First-principles data

ZrTaC (P3m1) by r2SCAN+rVV10 → calculated E_gap 0.00 eV
CdPb3Se4 (R-3m) by B3LYP → calculated E_gap 1.27 eV
SnHfSr2O6 (P4/m) by HSE06@PBE → calculated E_gap 5.36 eV
NiPtCoFe (Pmmm), biaxially strained by +2.4% in the (010) plane by r²SCAN → calculated E_gap 0.00 eV
PtTe (R-3m), biaxially strained by -1% in the (0001) plane by LDA → calculated E_gap 0.00 eV [measured: unstrained PtTe (R-3m): band gap = 0 eV (a metal, no gap)]
CuSbSe2 (P3m1) by HSE06 → calculated E_gap 0.00 eV [measured: CuSbSe2 (Pnma): optical gap = 1.05 eV]
ordered Al0.75Ga0.25N (Pm-3m), biaxially strained by +1.5% in the (001) plane by HSE06@PBE → calculated E_gap 2.92 eV [measured: Al0.75Ga0.25N (alloy, wurtzite, P63mc): band gap = 5.25 eV (film, 300 K, deep-UV photoluminescence)]
TlAsF6 (R-3), using the KAsF6 cell parameters by HSE06@PBE → calculated E_gap 5.80 eV
defect chalcopyrite Ga2CdSe4, biaxially strained by -1% in the (001) plane by LDA → calculated E_gap 1.27 eV [measured: unstrained Ga2CdSe4 (I-4): band gap = 2.43 eV (single crystal, photoelectric measurements)]
ZnS (P63mc), starting from the P63mc structure by HSE06@PBE → calculated E_gap 3.41 eV [measured: ZnS (phase not stated): band gap = 3.6 eV (300 K)]
CdPbSeTe (R3m), [11-20] axis strained uniaxially by -3% by HSE06 → calculated E_gap 0.47 eV
Sn2Si3Ge5 (I-4m2), +3% biaxial strain in the (100) plane, other dimensions held by HSEsol (remark: doubtful: the step to a band edge, which was taken from another method's bands, may not hold here) → calculated E_gap 0.27 eV
Si3N4 (I-43d), using the Ge3N4 cell parameters by HSE06@PBE → calculated E_gap 3.90 eV [measured: unstrained Si3N4 (c (cubic), Fd-3m): band gap = 4.8 eV]
Pb3Sn2S2Se3 (R-3m), +3% biaxial strain in the (10-10) plane by GGA-PBE → calculated E_gap 0.00 eV
alpha-Zn3P2 (P42/nmc), biaxially strained by +1% in the (001) plane by LDA → calculated E_gap 0.22 eV [measured: unstrained Zn3P2 (P42/nmc): band gap = 1.5 eV]
MgCdZn2O4 (Amm2), +1.6% uniaxial strain along [010], other dimensions held by HSE06@PBE → calculated E_gap 2.26 eV